WC predicts that B1 C1 Co1 (space group P-6m2) (external pressure of 3 GPa) has an electronic density of states near the Fermi level (within about 0.2 eV) of 1.015 states/eV per atom, an average electron speed at the Fermi level of 1.948 10⁵ m/s, a spin polarisation in the vicinity of the Fermi level of -85.68 % and a maximum site-projected spin moment of 1.529 Bohr magnetons. PBE predicts that CoRh2O4 (cobalt rhodium oxide) (space group Fd-3m) has a cell volume per atom of 11 Å3/atom. revTPSS gives Ti3Mo3Si5 (titanium molybdenum silicide) (space group Cm) (external pressure of 3 GPa) a cell volume per atom of 15 Å3/atom. PBE+D3(BJ) predicts that S2 Si1 (space group P4_2/nmc) (at the lattice parameters of GeS2) has a softest optical mode frequency at q = 0 (negative if unstable) of 44.29 cm⁻¹, an average electronic part of the relative permittivity of 5.272 and a direction-averaged n(0) of 2.296. MACE-MPA-0 (machine-learned potential) predicts that Al2 As7 Ga6 Sb1 (space group P3m1) has a G_H of 30.72 GPa, an E_VRH of 79.80 GPa, a stiffness matrix element C11 of 108.4 GPa, a stiffness matrix element C12 of 49.94 GPa, a stiffness matrix element C13 of 35.59 GPa and a stiffness matrix element C33 of 136.4 GPa. Experimentally, KAgO (I4/mmm) has a = 9.925, c = 5.458 Å (diffraction). Experimentally, KAgO (tetragonal, I-4) has a density of 4.01 g/cm³ (directly measured density). r2SCAN predicts that KAgO (potassium silver oxide) (space group I4/mmm) has a unit cell dimension a of 9.843 angstrom, a c-axis lattice parameter of 5.450 angstrom, a D_calc of 4.100 g/cc and an avg. NN distance r_NN of 2.261 angstrom. LDA gives C1 Pb1 Si1 Sn1 (space group P3m1) an electronic density of states near the Fermi level (within about 0.4 eV) of 0.334 states/eV per atom. optB88-vdW gives Ti4NbN5 (titanium niobium nitride) (space group C2/m) an electronic density of states near the Fermi level (within about 0.2 eV) of 0.439 states/eV per atom. r2SCAN predicts that RuPtPdNi intermetallic (space group Pmmm) has an electronic density of states near the Fermi level (within about 0.2 eV) of 1.397 states/eV per atom. TPSS gives CrTaN2 (chromium tantalum nitride) (space group P4/mmm) (magnetic moments reversed on every other (001) plane) an electronic density of states near the Fermi level (within about 0.4 eV) of 0.483 states/eV per atom and a maximum site-projected spin moment of 2.375 Bohr magnetons. Experiment gives In2O3 (R-3c) a volume of 12.61 Å³/atom (diffraction). PBEsol gives In2O3 (indium oxide) (space group Pnma) a cell volume per atom of 12 Å3/atom. Stillinger-Weber (force field) predicts that a 2D sheet of Mo1 S2 Se2 W1 (+1.6% in-plane biaxial strain) has a total energy per atom referenced to zero strain of 6.430 meV atom⁻¹ and a mean in-plane 2D stress (positive = tensile) of 2.084 N/m. PBE+D3 gives ordered In0.5Ga0.5S (space group P-3m1) a formation energy per atom of -0.7 eV per atom. PBE predicts that Pb2ZrSnO6 (space group Fm-3m) has a cell volume per atom of 14 Å3/atom. PBEsol gives As1 Cu3 P1 (space group P-6m2) a unit cell dimension a of 3.802 angstrom, a c-axis lattice parameter of 6.758 angstrom, a D_calc of 5.821 g/cc and an avg. NN distance r_NN of 2.254 angstrom. r2SCAN predicts that TiTa2NbO8 (space group Immm) (at 4 GPa) has a unit cell dimension a of 5.881 angstrom, a unit-cell edge length b of 6.768 angstrom, a c-axis lattice parameter of 6.834 angstrom, a D_calc of 7.700 g/cc, an avg. NN distance r_NN of 1.995 angstrom and a minimum first-shell distance around O of 1.986 angstrom. PBE predicts that C3 Ge1 Si4 (space group P-43m) (uniaxial ε_[111] = +2%, ε_⊥ = 0) (remark: doubtful) has an electronic density of states near the Fermi level (within about 0.2 eV) of 0.104 states/eV per atom. rev-vdW-DF2 gives Cd1 Ge2 Mg1 O4 (space group P4mm) a cell volume per atom of 14 Å3/atom. LDA predicts that YTaO4 (yttrium tantalum oxide) (space group I-4m2) has a stiffness matrix element C13 of 131.5 GPa, a stiffness matrix element C33 of 211.2 GPa, a stiffness matrix element C44 of 4.93 GPa and a Poisson's ratio ν_H in the Hill approximation of 0.422. In the lab, KI (Fm-3m) shows a Poisson's ratio of 0.29 (polycrystal, 298 K). r2SCAN predicts that NaCl-type KI has a Poisson's ratio ν_H in the Hill approximation of 0.277. WC predicts that Sr2AlBiO6 (strontium aluminum bismuth oxide) (space group P4/mmm) (remark: doubtful) has an electronic density of states near the Fermi level (within about 0.2 eV) of 0.060 states/eV per atom. PBEsol gives a 2D sheet of Ge1 S1 a valence band maximum below the vacuum level of 4.4 eV. PBE+U gives LiCoMnF6 (lithium cobalt manganese fluoride) (space group P321) a net magnetic moment μ of 0.1 μB/atom. LDA predicts that ReWS4 (rhenium tungsten sulfide) (space group P-3m1) (remark: doubtful) has an electronic density of states near the Fermi level (within about 0.4 eV) of 0.436 states/eV per atom. PBEsol gives YLu2ScO6 (yttrium lutetium scandium oxide) (space group R3) (+0.5% biaxial strain parallel to (11-20)) an average electron effective mass of 0.50 m_0. PBEsol gives B1 Ga1 O2 S1 (space group Ima2) a longest B–neighbour distance in the first coordination sphere of 1.410 angstrom. PET-OMat-S (machine-learned potential) gives Ge1 O6 Si2 (space group C2) (uniaxial strain ε = +2% along [001]) a cell volume per atom of 14 Å3/atom. PBEsol predicts that HfZn2Ge (hafnium zinc germanide) (space group P4/mmm) has a formation energy per atom of -0.3 eV per atom. RPBE gives TiTa2NbCo8 intermetallic (space group R3m) (uniaxial strain ε = +1.6% along [0001]) a net magnetic moment μ of 0.2 μB/atom. HSEsol gives La2FeAlO6 (lanthanum iron aluminum oxide) (space group P4/mmm) (remark: doubtful) a maximum site-projected spin moment of 1.715 Bohr magnetons. MACE-MPA-0 (machine-learned potential) gives Cd1 Ge2 Mg1 O6 (space group R3) a cell volume per atom of 11 Å3/atom. PBEsol gives W2Ag intermetallic (space group Fmmm) an electronic density of states near the Fermi level (within about 0.2 eV) of 0.700 states/eV per atom, an average electron speed at the Fermi level of 5.175 10⁵ m/s, a directionally averaged bare plasma frequency of 6.368 eV and an orientation-averaged ρλ product of 7.760 10⁻¹⁶ Ω m².